Computed values

Al2MoTi3 (No. 164)
functional: r2SCAN
lattice constant a: 4.476 Å
cell length c: 5.511 Å
density ρ: 5.097 g/cm³
mean nearest-neighbor separation: 2.690 Å

BaMn2Sb2 (No. 139)
functional: PBEsol
remark: not the ground state
lattice constant a: 4.432 Å
cell length c: 12.58 Å
density ρ: 6.596 g/cm³
mean nearest-neighbor separation: 2.828 Å
minimum first-shell distance around Sb: 2.644 Å
d_max from Sb to its first coordination shell: 2.644 Å
measured: a = 4.418, c = 14.4 Å (powder, Guinier X-ray diffraction)

CdMg2Se4Zn (No. 8), under biaxial strain of +1.6% in the (001) plane
functional: r2SCAN
lattice constant a: 15.73 Å
b lattice parameter: 4.255 Å
cell length c: 7.188 Å
density ρ: 4.269 g/cm³
mean nearest-neighbor separation: 2.536 Å
minimum first-shell distance around Zn: 2.477 Å

AsGaInP (No. 156)
functional: r2SCAN
lattice constant a: 4.077 Å
cell length c: 20.23 Å
density ρ: 4.969 g/cm³
mean nearest-neighbor separation: 2.470 Å

Si5C2Ge3 (R3m), at 6 GPa
functional: r2SCAN
lattice constant a: 3.501 Å
cell length c: 44.34 Å
density ρ: 4.046 g/cm³
mean nearest-neighbor separation: 2.073 Å
minimum first-shell distance around Ge: 2.251 Å
d_max from Ge to its first coordination shell: 2.335 Å

Mg2HfZr3In6 (I4mm), at 1.5 GPa
functional: r2SCAN
lattice constant a: 4.430 Å
cell length c: 26.40 Å
density ρ: 7.625 g/cm³
mean nearest-neighbor separation: 3.112 Å
minimum first-shell distance around Mg: 3.125 Å
d_max from Mg to its first coordination shell: 3.132 Å

chalcopyrite As2GeMg
functional: HSE06
lattice constant a: 5.967 Å
cell length c: 11.11 Å
density ρ: 4.144 g/cm³
mean nearest-neighbor separation: 2.483 Å
minimum first-shell distance around Mg: 2.620 Å
d_max from Mg to its first coordination shell: 2.620 Å

zinc-blende HgSe (F-43m)
functional: r2SCAN
lattice constant a: 6.193 Å
density ρ: 7.819 g/cm³
mean nearest-neighbor separation: 2.682 Å
avg. distance from Hg to its 4 NNs: 2.682 Å
measured: a = 6.082 Å (298 K), density 8.239 g/cm³ (sphalerite, 298 K, X-ray density)

Ge2InO7Y (No. 5)
functional: HSE06
lattice constant a: 6.847 Å
b lattice parameter: 8.960 Å
cell length c: 4.917 Å
density ρ: 5.181 g/cm³
mean nearest-neighbor separation: 1.827 Å
β (conventional cell): 101.6 deg

Mg2STe (No. 122), P = 2 GPa
functional: r2SCAN
lattice constant a: 5.989 Å
cell length c: 11.84 Å
density ρ: 3.258 g/cm³
mean nearest-neighbor separation: 2.516 Å
minimum first-shell distance around Te: 2.745 Å
d_max from Te to its first coordination shell: 2.745 Å

CaIn3 (No. 221)
functional: PBEsol
lattice constant a: 4.636 Å
density ρ: 6.409 g/cm³
mean nearest-neighbor separation: 3.278 Å

As2BaCu (No. 63), under biaxial strain of -0.5% in the (001) plane
functional: r2SCAN
lattice constant a: 4.687 Å
b lattice parameter: 16.97 Å
cell length c: 4.568 Å
density ρ: 6.413 g/cm³
mean nearest-neighbor separation: 2.737 Å
minimum first-shell distance around Cu: 2.523 Å

MgCu2Zn3 (Cmmm)
functional: r2SCAN
lattice constant a: 4.992 Å
b lattice parameter: 8.631 Å
cell length c: 4.101 Å
density ρ: 6.531 g/cm³
mean nearest-neighbor separation: 2.561 Å
avg. distance from Cu to its 6 NNs: 2.506 Å

Al2As4Sr3 (No. 15), P = 0.5 GPa
functional: r2SCAN
lattice constant a: 13.51 Å
b lattice parameter: 10.45 Å
cell length c: 6.822 Å
density ρ: 4.255 g/cm³
mean nearest-neighbor separation: 2.672 Å
minimum first-shell distance around Sr: 3.064 Å
measured: Al2As4Sr3 (monoclinic, C2/c) at ambient pressure: density 4.259 g/cm³ (200 K, from X-ray cell)

Br2Cl2In2Pb (No. 12)
functional: rVV10
lattice constant a: 15.95 Å
b lattice parameter: 4.309 Å
cell length c: 7.421 Å
density ρ: 4.732 g/cm³
mean nearest-neighbor separation: 3.010 Å
β (conventional cell): 113.2 deg

Pt5S3Se5Te2 (P3m1), at 6 GPa
functional: r²SCAN+D3(BJ)
lattice constant a: 3.722 Å
cell length c: 23.49 Å
density ρ: 10.15 g/cm³
mean nearest-neighbor separation: 2.487 Å
minimum first-shell distance around S: 2.428 Å
d_max from S to its first coordination shell: 2.430 Å

hawleyite (CdS)
functional: r2SCAN
lattice constant a: 5.878 Å
density ρ: 4.725 g/cm³
mean nearest-neighbor separation: 2.545 Å
minimum first-shell distance around Cd: 2.545 Å
d_max from Cd to its first coordination shell: 2.545 Å
measured: a = 5.832 Å (cubic, 300 K), density 4.82 g/cm³ (cubic)

A15 Cr3Ir
functional: r2SCAN
lattice constant a: 4.611 Å
density ρ: 11.79 g/cm³
mean nearest-neighbor separation: 2.374 Å
measured: a = 4.681 Å (298 K, powder X-ray diffractometry)

stannite Cu2SiTe4Zn
functional: r2SCAN
lattice constant a: 5.978 Å
cell length c: 11.90 Å
density ρ: 5.708 g/cm³
mean nearest-neighbor separation: 2.570 Å
minimum first-shell distance around Te: 2.555 Å
d_max from Te to its first coordination shell: 2.672 Å
measured: a = 5.98, c = 11.78 Å (tetragonal), density 5.77 g/cm³ (stannite, 300 K, X-ray)

PbBrI (R-3m), +1% biaxial strain in the (0001) plane
functional: HSE06+D3
lattice constant a: 4.585 Å
cell length c: 40.52 Å
density ρ: 5.593 g/cm³
mean nearest-neighbor separation: 3.154 Å
minimum first-shell distance around I: 3.236 Å
d_max from I to its first coordination shell: 3.236 Å

Zn2SSe (P-4m2)
functional: r2SCAN
lattice constant a: 3.911 Å
cell length c: 11.04 Å
density ρ: 4.756 g/cm³
mean nearest-neighbor separation: 2.383 Å
minimum first-shell distance around S: 2.351 Å
d_max from S to its first coordination shell: 2.352 Å

C4NbTa5 (No. 83), P = 3 GPa
functional: r2SCAN
lattice constant a: 6.165 Å
cell length c: 3.136 Å
density ρ: 14.57 g/cm³
mean nearest-neighbor separation: 2.313 Å
minimum first-shell distance around C: 2.304 Å
d_max from C to its first coordination shell: 2.618 Å

Cd4Se5Sn (No. 139), [110] axis strained uniaxially by -2%
functional: r2SCAN
lattice constant a: 4.038 Å
cell length c: 28.89 Å
density ρ: 6.793 g/cm³
mean nearest-neighbor separation: 2.817 Å
minimum first-shell distance around Sn: 2.818 Å
d_max from Sn to its first coordination shell: 2.945 Å

CHf2Pb (No. 194), under biaxial strain of -0.75% in the (0001) plane
functional: r2SCAN
lattice constant a: 3.345 Å
cell length c: 14.66 Å
density ρ: 13.47 g/cm³
mean nearest-neighbor separation: 2.488 Å
minimum first-shell distance around C: 2.274 Å
d_max from C to its first coordination shell: 2.274 Å
measured: unstrained CHf2Pb (P63/mmc): a = 3.358 Å (powder)

hexagonal close-packed Al
functional: r2SCAN
lattice constant a: 2.825 Å
cell length c: 4.640 Å
density ρ: 2.795 g/cm³
mean nearest-neighbor separation: 2.825 Å
minimum first-shell distance around Al: 2.825 Å
d_max from Al to its first coordination shell: 2.836 Å
measured: Al (cubic, Fm-3m): density 2.7 g/cm³ (293 K)

MgAlGaSnAs4 (I-4), at 1 GPa
functional: HSE06
lattice constant a: 5.825 Å
cell length c: 11.69 Å
density ρ: 4.517 g/cm³
mean nearest-neighbor separation: 2.497 Å
minimum first-shell distance around Sn: 2.595 Å
d_max from Sn to its first coordination shell: 2.595 Å

MnO6SeSr2 (No. 87)
functional: r2SCAN
remark: not the ground state
lattice constant a: 5.498 Å
cell length c: 7.806 Å
density ρ: 5.703 g/cm³
mean nearest-neighbor separation: 2.075 Å
avg. distance from Sr to its 12 NNs: 2.754 Å

In2TeS (Pmn21), -1.2% uniaxial strain along [001]
functional: PBEsol
lattice constant a: 4.192 Å
b lattice parameter: 4.759 Å
cell length c: 11.00 Å
density ρ: 5.892 g/cm³
mean nearest-neighbor separation: 2.617 Å
minimum first-shell distance around In: 2.526 Å

CuOSc2 (No. 160), under biaxial strain of -3% in the (0001) plane
functional: r2SCAN
lattice constant a: 3.072 Å
cell length c: 20.56 Å
density ρ: 5.024 g/cm³
mean nearest-neighbor separation: 2.346 Å
minimum first-shell distance around Sc: 2.203 Å
d_max from Sc to its first coordination shell: 2.269 Å

epsilon-Cu3Sn (Pmmn), +0.8% biaxial strain in the (001) plane
functional: r2SCAN
lattice constant a: 4.315 Å
b lattice parameter: 5.521 Å
cell length c: 4.739 Å
density ρ: 9.101 g/cm³
mean nearest-neighbor separation: 2.612 Å
minimum first-shell distance around Sn: 2.712 Å
measured: Cu3Sn (Pmmn): a = 4.32, b = 5.49, c = 4.74 Å (diffraction, on the paper's own axes); unstrained Cu3Sn (orthorhombic Cu3Ti type, Pmmn): density 8.9 g/cm³

CdSnGeO4 (Pmc21)
functional: r2SCAN
lattice constant a: 3.173 Å
b lattice parameter: 9.360 Å
cell length c: 6.177 Å
density ρ: 6.657 g/cm³
mean nearest-neighbor separation: 2.043 Å

AsBaF (No. 63), under biaxial strain of -2% in the (001) plane
functional: r2SCAN
lattice constant a: 4.422 Å
b lattice parameter: 14.45 Å
cell length c: 4.366 Å
density ρ: 5.505 g/cm³
mean nearest-neighbor separation: 2.579 Å
minimum first-shell distance around F: 2.618 Å